According to PBEsol, B4AsPN2 (#111) has a theoretical band-gap energy of 0.0 eV. At the SevenNet-0 (machine-learned potential) level, InVO4 (#113) shows a volume of 12 A^3/atom. As measured, InVO4 (Cmcm) has a volume of 13.53 Å³/atom (diffraction). At the PET-OMat-S+D3(BJ) (machine-learned potential) level, Cs2MnS2 (#72) (+1% strain applied along the [001] axis) shows a volume of 32 A^3/atom. In experiments on unstrained Cs2MnS2 (Ibam), the volume is 33.54 Å³/atom (diffraction). At the PBEsol level, marcasite-type RuAs2 ((001)-plane biaxial strain: +2.4%, cell clamped out of plane) shows a total energy per atom referenced to zero strain of 25.61 meV atom⁻¹ and an average in-plane stress (tensile positive) of 9.954 GPa.